First-principles data

crystal	space group	case	observed	theory	remark	result
Y₈CTe₃S₃	R3̄m	-	-	optPBE-vdW	-	density of states N(E) averaged over approximately EF ± 0.4 eV 0.461 states/eV per atom
Ni₇Fe₂	P3̄1m	(0001) face, 12.0 Å film	-	EAM (force field)	-	γ_surf 1.68 J/m2
ordered Hg₀.₅Zn₀.₅S₀.₅Se₀.₅	Pm	Sb dopant on a Zn site (site 1 of 3), 1 in 6	-	PBEsol+D3(BJ)	-	theoretical E_LUMO − E_HOMO 0.000 eV
ordered HfS₀.₅Se₁.₅	P2/m	Br dopant on a S site, 1 in 4	undoped HfS0.5Se1.5 (alloy, P-3m1): band gap = 1.35 eV (300 K, optical absorption edge)	HSE06+D3(BJ)	-	theoretical largest eigenvalue gap in the neighborhood of the Fermi level 1.023 eV; theoretical E_LUMO − E_HOMO 0.000 eV
ordered Cd₀.₈Zn₀.₂S	R3m	(112̄0) face, 4.0 Å film	-	DFT (PBEsol)	-	ionization energy 6.01 eV
YLa₃Ba₄Te₈	R3̄m	Sr dopant on a Ba site (site 1 of 2), 1 in 8	-	r2SCAN meta-GGA	-	density of states N(E) averaged over approximately EF ± 0.4 eV 0.524 states/eV per atom
Cd₆SSe₄Te	C2	-	-	DFT (PBEsol)	-	hole eff. mass (directional harmonic avg.) 0.172 m0; Hill shear modulus 15.42 GPa; modulus of elasticity (Hill average) 42.04 GPa; Poisson's ratio (Voigt–Reuss–Hill average) 0.363; longitudinal sound speed in the polycrystalline material 3.581 km/s
AlTa₂C MAX phase	-	-	-	r2SCAN+SOC	doubtful: it includes the strain energy of another functional's geometry	ΔEf -0.62 eV per atom
AgYSeTe	Cmm2	-	-	r2SCAN meta-GGA	-	lattice parameter along the a axis 9.457 Å; lattice constant b 10.37 Å; lattice constant c 4.424 Å
B₄P₂AsSb	R3m	neutral Sb-site vacancy, 72-atom cell	-	HSE06 hybrid DFT	-	theoretical largest eigenvalue gap in the neighborhood of the Fermi level 0.451 eV; theoretical E_LUMO − E_HOMO 0.451 eV; net μ_spin per cell 1 μB; max. atomic spin moment ms 0.372 μB
FeNaCs₂H₆	P3̄m1	(112̄0) face, 12.3 Å film	-	DFT (PBEsol)	-	ionization energy 2.32 eV
B4CO4	I-4	-	-	MACE-MPA-0 (machine-learned potential)	-	Hill shear modulus 185.0 GPa; modulus of elasticity (Hill average) 435.3 GPa; elastic constant C11 437.4 GPa; elastic constant C12 171.7 GPa; elastic constant C13 105.2 GPa; elastic constant C33 392.9 GPa
Co₅Hf₄Y	P4/mmm	-	-	HSE12s	-	density of states N(E) averaged over approximately EF ± 0.2 eV 0.366 states/eV per atom; spin polarization near EF 33.54 %; max. atomic spin moment ms 1.817 μB
WTi	R3	-	-	HSE06 hybrid DFT	doubtful: the average over energy may be far from the value at the Fermi level itself, and can even change the other way	density of states N(E) averaged over approximately EF ± 0.4 eV 0.620 states/eV per atom
dibarium silicide	Pnma	(001) face, 14.9 Å film	-	r2SCAN meta-GGA	-	E_vac − E_CBM 1.78 eV
iron(II,III) oxide	Amm2	Al dopant on a Fe site (site 1 of 2), 1 in 18	-	r2SCAN+rVV10	doubtful: it includes the strain energy of another functional's geometry	ΔE_sub -3.05 eV
In₂BP₃	I4̄m2	(100) face, 3.7 Å film	-	DFT (PBEsol)	-	E_vac − E_CBM 4.13 eV
Sn₃Ni₃Au	Cm	(010) face, 8.0 Å film	-	EV93	-	WF 3.95 eV
ordered YSc₀.₇₅In₀.₂₅N₂	Imm2	Hf dopant on an Y site (site 4 of 4), 1 in 8	-	HSE06 hybrid DFT	doubtful	ΔE_sub -0.34 eV
In5As4Sb	Imm2	(100) surface, 8.7 Å film	-	HISS+SOC	-	theoretical Eg 1.59 eV
Pd₅VAs	P4/mmm	neutral Pd-site vacancy (12-fold site), 28-atom cell, from the pure elements	-	SevenNet-l3i5 (machine-learned potential)	-	defect formation energy 1.57 eV
Mo2S3	P21/m	-	formation enthalpy = -407.1 kJ/mol, or -0.8439 eV/atom (monoclinic, 298 K)	SevenNet-l3i5 (machine-learned potential)	-	ΔEf -0.72 eV per atom
β-copper tetraborate	-	Ge dopant on a B site (site 2 of 2), 1 in 16	-	SOGGA	-	net μ_spin per cell 3 μB; max. atomic spin moment ms 0.533 μB
GaIrSrBa	R3m	(112̄0) face, 4.3 Å film	-	HSEsol+SOC	-	WF 2.50 eV
GeSb₄Se₄	P3̄m1	-	-	SCAN+rVV10	-	theoretical E_LUMO − E_HOMO 0.000 eV
RuPtNi2	P4/mmm	(110) surface, 11.2 Å film	-	r2SCAN meta-GGA	-	density of states N(E) averaged over approximately EF ± 0.2 eV 1.188 states/eV per atom
WC-type molybdenum mononitride	-	-	-	DFT-LDA	-	density of states N(E) averaged over approximately EF ± 0.4 eV 0.564 states/eV per atom
Si2CGe	Cm	(010) surface, 8.3 Å film	-	DFT (PBEsol)	-	ionization energy 4.74 eV
LaIBr	P2₁/m	-	-	vdW-DF-C09	-	average volume per atom 34.9 Å³ per atom
PtZnLa₂O₆	C2/m	Al dopant on a Zn site, 1 in 4	-	r2SCANh	-	theoretical largest eigenvalue gap in the neighborhood of the Fermi level 1.579 eV; theoretical E_LUMO − E_HOMO 0.113 eV; net μ_spin per cell 1 μB; max. atomic spin moment ms 0.307 μB
zirconia	Pnma	-	ZrO2 (P21/c): volume = 11.73 Å³/atom (298 K, diffraction)	r2SCAN meta-GGA	-	average volume per atom 14.4 Å³ per atom
La₃Sb	Pm3̄m	Ge dopant on a Sb site, 1 in 8	-	SG4	-	density of states N(E) averaged over approximately EF ± 0.4 eV 1.185 states/eV per atom